First-principles data

CoMn3B2 (space group Fmm2)
functional: optB86b-vdW
total magnetic moment per atom: 0.44 μ_B/atom

GeGa2Sb2Te7 (space group P-3m1, #164)
functional: PBE
remark: doubtful
density of states within about 0.4 eV of the Fermi energy: 0.289 states/eV per atom

ordered KTa0.5Nb0.5O3 (space group Pmm2, #25)
functional: PBE
remark: doubtful: the cell's symmetry or starting geometry may have kept it from a lower structure
calculated minimum direct band gap: 2.119 eV

ordered Hf0.25Zr0.5Ti0.25Se2 (space group I-42m, #121)
functional: SevenNet-0+D3(BJ) (machine-learned potential)
second-order elastic constant C11: 142.4 GPa
second-order elastic constant C12: 72.75 GPa
second-order elastic constant C13: 71.38 GPa
second-order elastic constant C33: 122.1 GPa
second-order elastic constant C44: 2.77 GPa

ReO3-type scandium(III) fluoride
functional: GW (G0W0@PBE)
calculated minimum direct band gap: 11.41 eV

LiTaO3 (lithium metatantalate) (space group P4/mbm, #127)
functional: r2SCAN+rVV10
remark: doubtful: it includes the strain energy of another functional's geometry
structural energy difference relative to the R3c form: 115.4 meV/atom

TaNbCN (space group P4/mmm, #123), -1.2% isotropic strain within the (001) plane
functional: LDA
density of states within about 0.2 eV of the Fermi energy: 0.381 states/eV per atom
⟨vF⟩: 8.695 10⁵ m/s

SiAs2O7 (space group P63/m, #176), keeping the SiP2O7 lattice
functional: PBE
lowest optical phonon frequency at Γ (imaginary shown as negative): -108.9 cm^-1
average high-frequency dielectric constant: 3.272
static refractive index n(0) averaged over directions: 1.809
double refraction (ne − no): -0.097

GaAl2P3 (space group P3m1, #156)
functional: LDA
static k value: 11.1

Cd3Cu5O8 (space group Imm2, #44), keeping the Cd3Sn5O8 lattice
functional: PBE+D3(BJ)
density of states within about 0.4 eV of the Fermi energy: 0.399 states/eV per atom
electron spin polarization in an energy window around EF: 2.90 %
highest spin magnetic moment among all atomic sites: 0.159 μ_B

K3SbTe4 (space group R3m, #160), keeping the K3SbSe4 lattice
functional: PBE
mean nearest-neighbour distance: 2.981 Å
first-shell ⟨d⟩ at the Te site: 2.767 Å

AlN (space group P63/mmc), started as NiAs type
functional: PBE
lowest optical phonon frequency at Γ (imaginary shown as negative): 189.8 cm^-1
average high-frequency dielectric constant: 5.247
static refractive index n(0) averaged over directions: 2.291
double refraction (ne − no): 0.041
lab value: AlN (P63mc): electronic permittivity 4.6, refractive index 2.15 (infrared)

SrAl2TiO6 (space group P4/mmm)
functional: PBEsol
V/N: 9.8 Å3/atom

TiO2 (titanium(IV) oxide) (space group P3121, #152)
functional: MACE-MPA-0 (machine-learned potential)
V/N: 19.7 Å3/atom
lab value: TiO2 (P42/mnm): volume 10.40 Å³/atom (diffraction)

ordered Hf0.25Ti0.75O2 (space group Cm, #8), under 10 GPa
functional: PBE
calculated minimum direct band gap: 2.946 eV

SiO2 (silicon(IV) oxide) (space group Cc, #9), -3.6% strain along the [010] axis, no transverse cell relaxation
functional: TPSS
calculated minimum direct band gap: 6.309 eV
lab value: unstrained SiO2 (P42/mnm): optical gap 8.75 eV (single crystal, 290 K, optical absorption threshold)